DFT results

When monoclinic NiTiZr2Si4 (Pm) is calculated with PET-OMat-S (machine-learned potential), the bulk modulus is 138 GPa.
We ran MACE-MPA-0 (machine-learned potential) on tetragonal SnZrPb2O6 (P4/mmm) and found that its bulk modulus is 154 GPa.
When Au2NiIn (Pmmm) is calculated with GGA-PBE, the bulk modulus is 142 GPa.
We ran PET-OMat-S (machine-learned potential) on Cd3ZnPbSeTe4 (C222) and found that its bulk modulus is 34 GPa.
We ran PET-OMat-S (machine-learned potential) on cubic Pb3Mg (Pm-3m) and found that its bulk modulus is 40 GPa.
We ran GGA-PBE on tetragonal PbSrO2 (P4/mmm) and found that its bulk modulus is 87 GPa.
When 3C-SiC is calculated with PBE+D3, the bulk modulus is 218 GPa. Experiment gives it a bulk modulus of 224 GPa (β (cubic)).
We ran SevenNet-0 (machine-learned potential) on rhombohedral Y4LaP5 (R-3m) and found that its bulk modulus is 82 GPa.
We ran GFN1-xTB (tight binding) on rhombohedral ordered InP0.25As0.75 (R3m) and found that its bulk modulus is 56 GPa.
When TiN (Fm-3m) (on the lattice of ScN) is calculated with PET-OMat-S (machine-learned potential), the bulk modulus is 132 GPa. In the lab, unstrained TiN (rock-salt, Fm-3m) shows a bulk modulus of 318 GPa.
When rhombohedral TiZrMn2O6 (R3) is calculated with rigid-ion Morse (force field), the bulk modulus is 139 GPa.
We ran GGA-PBEsol on rutile HfO2 (P42/mnm) and found that its bulk modulus is 222 GPa. When HfO2 (PbCl2 type, Pnma) is measured, the bulk modulus is 340 GPa.
When orthorhombic CuCoFe2 (Cmmm) is calculated with MACE-MPA-0 (machine-learned potential), the bulk modulus is 161 GPa.
We ran GGA-PBEsol on cubic ordered Sn0.5Si0.5O2 (F-43m) and found that its bulk modulus is 109 GPa.
We ran PET-MAD-S 1.6 (machine-learned potential) on trigonal AlScYN3 (P3m1) and found that its bulk modulus is 189 GPa.
We ran MACE-MPA-0 (machine-learned potential) on ScAlO3 (R32) (R32 order with 88% unlike pairs) and found that its bulk modulus is 195 GPa. In experiments on ScAlO3 (GdFeO3-type perovskite, Pnma), the bulk modulus is 218 GPa (isothermal, from high-pressure compression).
When fcc Co is calculated with CHGNet 0.3.0 (machine-learned potential), the bulk modulus is 121 GPa. In experiments on it, the bulk modulus is 187 GPa (fcc).
We ran PET-OMat-S (machine-learned potential) on monoclinic PdFeGeSi (P21) and found that its bulk modulus is 124 GPa.
We ran SevenNet-l3i5 (machine-learned potential) on rhombohedral AlGa6Sb7 (R3) and found that its bulk modulus is 27 GPa.
We ran PET-OMAD-S (machine-learned potential) on orthorhombic Sc4YN5 (Immm) and found that its bulk modulus is 193 GPa.
We ran PET-OMat-S (machine-learned potential) on monoclinic Ni3Co4TiSi4 (Pm) and found that its bulk modulus is 194 GPa.
When tetragonal AuLaSb2 (P4/nmm) is calculated with PET-OMat-S (machine-learned potential), the bulk modulus is 61 GPa.
When rhombohedral AlPd (R-3m) (keeping the AuAl lattice) is calculated with GGA-PBEsol, the bulk modulus is 76 GPa.
When tetragonal HfBe12 (I4/mmm) is calculated with PET-OMat-S (machine-learned potential), the bulk modulus is 121 GPa.
When zinc-blende Si0.5Sn0.5 is calculated with GFN1-xTB (tight binding), the bulk modulus is 64 GPa.
We ran PET-MAD-S 1.6 (machine-learned potential) on Cd2Sn2SSe3 (R3m) and found that its bulk modulus is 59 GPa.
When CsCl-type NiSi is calculated with GGA-PBE, the bulk modulus is 174 GPa. Experiment gives NiSi (Pnma) a bulk modulus of 165 GPa (powder, 300 K, synchrotron X-ray diffraction in a diamond anvil cell).
When cubic CrRb4S4 (P-43m) is calculated with PET-OMat-S (machine-learned potential), the bulk modulus is 12 GPa.
When orthorhombic ordered Ta0.5Nb0.5N (Imm2) is calculated with PET-OMat-S (machine-learned potential), the bulk modulus is 331 GPa.
When tetragonal ordered Sn0.1Si0.4Ge0.5 (I-4m2) is calculated with PET-MAD-S 1.6 (machine-learned potential), the bulk modulus is 72 GPa.
When trigonal Ta5HfC6 (P-3m1) is calculated with PET-OMAD-S (machine-learned potential), the bulk modulus is 294 GPa.
We ran DFT-LDA on SnTe (P63/mmc) (started as NiAs type) and found that its bulk modulus is 45 GPa. Measurements on SnTe (cubic, Fm-3m) find a bulk modulus of 45.7 GPa (single crystal, 80 K, from single-crystal elastic constants).